First-principles data

V₃NbO₈ [Cmmm]
functional: MACE-MPA-0 (machine-learned potential)
G_H: 42.47 GPa
VRH Young's modulus: 118.7 GPa

Ni₄CoSi₁₀ [Immm], uniaxial strain ε = +3% along [001]
functional: WC
electronic density of states near the Fermi level (within about 0.4 eV): 0.240 states/eV per atom

alpha-germanium telluride
functional: PET-OMat-S (machine-learned potential)
bulk modulus: 29 GPa
experiment: bulk modulus = 36.7 GPa (resonant ultrasound spectroscopy at room temperature)

Al₂BaB₂O₇ [R32], (0001)-plane biaxial strain: -3%
functional: HSE06@PBE
computed lowest direct band-gap energy E_dir: 6.410 eV
experiment: unstrained Al2BaB2O7 (R32): optical gap = 6.19 eV